Calculated properties

B2AsSb in No. 115, -0.75% uniaxial strain along [001] / DD-r2SCANH / computed band gap 1.37 eV
rutile SnO2 in P42/mnm, -1% uniaxial strain along [001] / DFT (PBEsol) / computed band gap 0.99 eV [experiment: unstrained SnO2 (P42/mnm): band gap = 3.6 eV (300 K, optical)]
GaAlB2N4 in No. 38 / OFR2 / computed band gap 3.19 eV
Cd5HgSe3Te3 in No. 156 / hybrid DFT (HSE06) / computed band gap 0.69 eV
Ta5NbN10 in No. 38 / hybrid DFT (HSE06) / computed band gap 2.17 eV
MgCd2Zn3Te6 in No. 156 / HISS+SOC / computed band gap 1.85 eV
Ti3Te5Se in No. 157 / HSE06+D3(BJ) / computed band gap 0.00 eV
BiAsSe in No. 12, at 2 GPa / r2SCAN+rVV10 / computed band gap 0.00 eV